Computed values

Within HSEsol, the Sc2Ag2C(11-20) surface (space group R-3m) (9.7 Å film) is found to have a theoretical band gap of 0.0 eV. Within r2SCAN meta-GGA, Co2Pd5AuNi6 (space group C2) is found to have a theoretical band gap of 0.0 eV. A (101) film of Ca2LaAu2 (about 8 Å thick (on the ordered crystal's own axes), with Mg for the outermost Ca) was studied in HSE06 hybrid DFT, where its theoretical band gap equals 0.0 eV. Within HSE06 hybrid DFT, the NbRh2Al3(110) surface (space group P4/mmm) (4.2 Å film) is found to have a theoretical band gap of 0.0 eV. Au2Al (space group Cmc21) was studied in r2SCAN+D3(BJ), where its theoretical band gap equals 0.0 eV. Experimentally, Au2Al (phase not stated) has a band gap of 0 eV (metallic, no gap). The (100) surface of HfTi4C5 (space group I4/m) (10.3 Å film) was studied in r2SCAN meta-GGA, where its theoretical band gap equals 0.0 eV. the AuSn2Sb(10-10) surface (space group R-3m) (6.1 Å film) was studied in HSE06 hybrid DFT, where its theoretical band gap equals 0.0 eV. the HfNiSi3(010) surface (space group Cmmm) (10.1 Å film) was studied in HSE06 hybrid DFT, where its theoretical band gap equals 0.0 eV. the Mn3Co(100) surface (space group I4/mmm) (3.5 Å film) was studied in HSE06 hybrid DFT, where its theoretical band gap equals 0.0 eV. K2Na2ZnCd3Bi2Sb2 (space group Cm) was studied in DFT-LDA, where its theoretical band gap equals 0.0 eV. the Pt2Zn4AlSi(11-20) surface (space group P-6m2) (4.2 Å film) was studied in HSE06 hybrid DFT, where its theoretical band gap equals 0.0 eV. The (001) surface of NbSn2 (space group I4/mmm) (13.9 Å film) was studied in r2SCAN+D3(BJ)-ATM, where its theoretical band gap equals 0.0 eV. In experiments on bulk NbSn2 (Fddd), the band gap is 0 eV (a metal, no gap). the PbSe2(100) surface (space group I4/mcm) (6.4 Å film) was studied in HISS+SOC, where its theoretical band gap equals 0.3 eV. Within PBEsol+SOC, the K2Pd2CoS4(110) surface (space group Fmmm) (5.3 Å film) is found to have a theoretical band gap of 0.0 eV. Within HISS+SOC, Nb2WS4Se2 (space group Cm) is found to have a theoretical band gap of 0.0 eV. Within HSE06 hybrid DFT, HfNiGe2 (space group P21/m) is found to have a theoretical band gap of 0.0 eV.